Simulation summary

[PET-OMat-S (machine-learned potential)] Al3PAs2 (space group P3m1): lowest ω_opt(Γ) (< 0 if imaginary) = 65.62 cm⁻¹
[PBE] orthorhombic SiSn (space group Pmma, No. 51), (001) in-plane biaxial strain of +1.5%, no out-of-plane cell relaxation: lowest ω_opt(Γ) (< 0 if imaginary) = 65.99 cm⁻¹
[PBE] orthorhombic magnesium zinc telluride (MgZn2Te3) (space group Imm2, No. 44): V/N = 31 Å3/atom
[LDA] Nb2W2Mo (space group Cm): average DOS within approximately ±0.2 eV of the Fermi level = 0.512 states/eV per atom
[PET-OMat-S+D3(BJ) (machine-learned potential)] monoclinic vanadium dichloride (space group C2/m, No. 12), ε_biax = +1.5% in the (001) plane (remark: doubtful: it relaxed to a cell whose proportions differ from the given one's by over 8%): V/N = 21 Å3/atom
[PBEsol+D3(BJ)] rhombohedral Ga5Al3P4As4 (space group R3m, No. 160): m_h* (harmonic average over directions) = 0.226 mₑ
[PBE] NbMo2ReS8 (space group P3m1): magnetization M = 0.0 Bohr magnetons per atom
[PET-MAD-S 1.6 (machine-learned potential)] rutile germania (space group P42/mnm, No. 136), +2.25% shear deformation between [100] and [001]: strain energy = 2.284 meV/atom, shear stress component = 3.496 GPa
[rigid-ion Morse (force field)] alpha-quartz silicon dioxide, +1% uniaxial strain parallel to [1-100]: V/N = 13 Å3/atom [measured: unstrained SiO2 (P3121): volume 12.58 Å³/atom (diffraction)]
[PET-MAD-S 1.6 (machine-learned potential)] cubic Mg4Te3Se (space group P-43m, No. 215): V/N = 32 Å3/atom
[PBE] tetragonal Mg2SnSiN4 (space group I-4, No. 82) (remark: without LO-TO splitting): highest Γ-point phonon frequency = 750 cm⁻¹
[PBEsol] orthorhombic SnGe4Si (space group Imm2, No. 44), ε_biax = -2% in the (001) plane (remark: doubtful): strain energy = 7.378 meV/atom